DFT results

Task: estimate the rev-vdW-DF2 result for a sheet of WMo3SeTe7 in Pm (2 layers).
Answer: computed band-gap energy 0.00 eV

Q: What does DFT (PBEsol) give for In2PSb in No. 160?
A: The computed band-gap energy is 0.00 eV.

Q: What does DFT (PBE) give for alpha-cristobalite silicon dioxide in No. 92?
A: The computed band-gap energy is 5.62 eV.
In experiments on SiO2 (quartz, P3121), the band gap is 9.3 eV (single crystal, 298 K, indirect).

Q: What does DFT (PBE) give for LaCo2B2 in I4/mmm?
A: The computed band-gap energy is 0.00 eV.
In experiments on it, the band gap is 0 eV (metallic, no gap).

Task: estimate the LDA (VWN) result for a (110) slab of white tin (tin) (film thickness 6.3 Å).
Answer: computed band-gap energy 0.00 eV
Experimentally, bulk Sn (I41/amd) has a band gap of 0 eV (a metal, no gap).

Q: What does PBEsol+SOC give for a (0001) thin film of ruthenium metal (~9 Å thick)?
A: The computed band-gap energy is 0.00 eV.

Q: What does PBE0 give for In3GaPSbAs2 in No. 6 (remark: doubtful: the step to a band edge, which was taken from another method's bands, may not hold here)?
A: The computed band-gap energy is 0.00 eV.

Q: What does DFT-LDA give for AsVO4 in No. 63?
A: The computed band-gap energy is 0.00 eV.